{"compound": "mercury magnesium telluride (HgMgTe₂)", "space_group": "R3m, #160", "method": "PET-OMat-S+D3(BJ) (machine-learned potential)", "volume [Å³/atom]": 34.0}
{"compound": "indium gallium selenide (In₂GaSe₄)", "system": "2D sheet, +1.5% in-plane biaxial strain", "method": "PBE+D3(BJ)", "remark": "doubtful", "work function [eV]": 4.11}
{"compound": "GeBi₂Te₄", "system": "2D sheet, -1% uniaxial strain along the shortest lattice vector", "method": "PBEsol", "electron affinity [eV]": 4.17}
{"compound": "In₄AlN₃Sb₂", "space_group": "Cm, #8", "method": "PBEsol", "volume [Å³/atom]": 19.6}
{"compound": "Li2PdO2", "space_group": "Immm", "system": "+3% biaxial strain in the (100) plane, other dimensions held", "method": "PBE", "lowest optical phonon at the zone centre (negative if imaginary) [cm⁻¹]": 195.3, "mean electronic relative permittivity": 5.246}
{"compound": "zinc-blende ZnSe", "space_group": "F-43m", "system": "+1.2% biaxial strain in the (001) plane", "expt.": "unstrained ZnSe (F-43m): band gap = 2.82 eV", "method": "PBEsol", "calculated band gap [eV]": 1.13}
{"compound": "W5Mo2", "space_group": "Fmmm", "system": "+1.2% uniaxial strain along [010]", "method": "vdW-DF2", "density of states within about 0.2 eV of the Fermi level [states/eV per atom]": 0.555}
{"compound": "scandium bismuth iron oxide (ScBi₂FeO₆)", "space_group": "R3, #146", "system": "-2% isotropic strain within the (0001) plane", "method": "PBE", "remark": "doubtful", "mean electron effective mass [m_e]": 3.89}
{"compound": "cobalt boride (CoB)", "space_group": "Pnma, #62", "method": "AM05", "remark": "doubtful: it includes the strain energy of another functional's geometry", "formation energy [eV/atom]": -0.48}
{"compound": "tantalum hafnium silicide (TaHfSi)", "space_group": "P3₂12, #153", "method": "r2SCAN", "density of states within about 0.2 eV of the Fermi level [states/eV per atom]": 0.613}
{"compound": "silver copper antimonide (AgCu₂Sb)", "space_group": "F-43m, #216", "system": "at 6 GPa", "method": "r2SCAN", "volume [Å³/atom]": 15.7}
{"compound": "zinc-blende CdTe", "space_group": "F-43m, #216", "system": "at 1 GPa", "expt.": "CdTe (zincblende, F-43m) at ambient pressure: hole mass = 0.66 m_e (77 K)", "method": "LDA", "hole mass (harmonic mean over directions) [m_e]": 0.142}
{"compound": "fluorite-type Al2Cu", "space_group": "Fm-3m", "system": "-1% biaxial strain in the (001) plane", "method": "PET-OMAD-S (machine-learned potential)", "energy relative to the unstrained cell [meV/atom]": 1.689, "mean in-plane stress, positive in tension [GPa]": -1.724}
{"compound": "scandium tin bismuth oxide (ScSn₂BiO₆)", "space_group": "P4/mmm, #123", "method": "PBEsol", "density [g/cm³]": 6.970, "mean distance to the nearest neighbour [Å]": 2.182, "lattice constant a [Å]": 4.129, "lattice constant c [Å]": 8.208, "mean distance from the Sn site to its 12 nearest neighbours [Å]": 2.926}
{"compound": "Mo₄S₃Se₅", "space_group": "Cm, #8", "method": "PBE+D3(BJ)", "mean distance from the Mo site to its 6 nearest neighbours [Å]": 2.480}
{"compound": "TaNbN2", "space_group": "Pmm2", "system": "+1.2% biaxial strain in the (100) plane", "method": "PBE", "density of states within about 0.4 eV of the Fermi level [states/eV per atom]": 0.094, "energy relative to the unstrained cell [meV/atom]": 7.072, "mean in-plane stress, positive in tension [GPa]": 8.615}
{"compound": "vacancy-ordered double perovskite Cs₂SnCl₆", "expt.": "optical gap = 4.39 eV (powder, UV-vis absorption edge)", "method": "PBE", "calculated smallest direct gap [eV]": 2.666}
{"compound": "RbLiSe", "space_group": "F-43m", "method": "SevenNet-l3i5 (machine-learned potential)", "remark": "doubtful: the cell is unstable against strain in DFT", "elastic constant C11 [GPa]": 36.55, "elastic constant C12 [GPa]": 15.02, "elastic constant C44 [GPa]": -46.79}
{"compound": "Hf₂SnGeO₈", "space_group": "Cm, #8", "method": "SevenNet-0 (machine-learned potential)", "formation energy [eV/atom]": -2.55}
{"compound": "indium aluminum arsenide (In₃Al₂As₅)", "space_group": "Cm, #8", "system": "-0.75% isotropic strain within the (001) plane", "method": "SevenNet-0 (machine-learned potential)", "volume [Å³/atom]": 26.8}
{"compound": "Si₁₁C", "space_group": "Pm, #6", "system": "+1% isotropic strain within the (001) plane", "method": "r2SCAN", "longest distance from Si to its first shell of neighbours [Å]": 2.471, "strain normal to the (001) plane [%]": -0.362}
{"compound": "NaBaZrBiO₆", "space_group": "P4/nmm, #129", "method": "MACE-MPA-0 (machine-learned potential)", "volume [Å³/atom]": 15.1}
{"compound": "baddeleyite-type TiO2", "space_group": "P21/c", "system": "at 6 GPa", "expt.": "TiO2 (anatase, I41/amd) at ambient pressure: smallest direct gap = 3.98 eV (experiment quoted from earlier work)", "method": "LDA", "calculated smallest direct gap [eV]": 2.183}
{"compound": "HfZrCN", "space_group": "P3m1, #156", "method": "r2SCAN", "remark": "doubtful: it includes the strain energy of another functional's geometry", "formation energy [eV/atom]": -1.42}
{"compound": "CdHgS2", "space_group": "Cm", "system": "-1% uniaxial strain along [100]", "method": "HSE06@PBE", "calculated band gap [eV]": 1.20}
{"compound": "potassium molybdenum oxide (KMo₂O₄)", "space_group": "Fd-3m, #227", "method": "SCAN", "remark": "not the ground state; doubtful: it includes the strain energy of another functional's geometry", "formation energy [eV/atom]": -1.77}
{"compound": "lithium bismuth sulfide (LiBiS₃)", "space_group": "R-3c, #167", "method": "PBEsol", "remark": "doubtful: it relaxed to a cell whose proportions differ from the given one's by over 8%; without LO-TO splitting", "highest zone-center phonon frequency [cm-1]": 425}
{"compound": "indium scandium aluminum nitride (InSc₃AlN₅)", "space_group": "R3m, #160", "method": "PBE", "mean electron effective mass [m_e]": 0.48}
{"compound": "intermetallic CdIn", "space_group": "P-6m2, #187", "method": "rev-vdW-DF2", "formation energy [eV/atom]": 0.05}
{"compound": "barium tin hafnium oxide (BaSnHf₂O₆)", "space_group": "P4/mmm, #123", "method": "PBEsol", "lowest optical phonon at the zone centre (negative if imaginary) [cm⁻¹]": -131.6, "mean electronic relative permittivity": 5.817, "long-wavelength refractive index (mean over directions)": 2.412, "birefringence (extraordinary less ordinary index)": -0.046}
{"compound": "tantalum titanium silicide (TaTi₃Si₄)", "space_group": "Pmmm, #47", "system": "-0.8% isotropic strain within the (001) plane", "method": "r2SCAN", "density of states within about 0.2 eV of the Fermi level [states/eV per atom]": 0.561, "energy relative to the unstrained cell [meV/atom]": 1.099, "mean in-plane stress, positive in tension [GPa]": -1.409}
{"compound": "2H-GaAs", "expt.": "GaAs (F-43m): band gap = 1.43 eV (bulk)", "method": "GW (G0W0@PBE)", "calculated smallest direct gap [eV]": 0.915}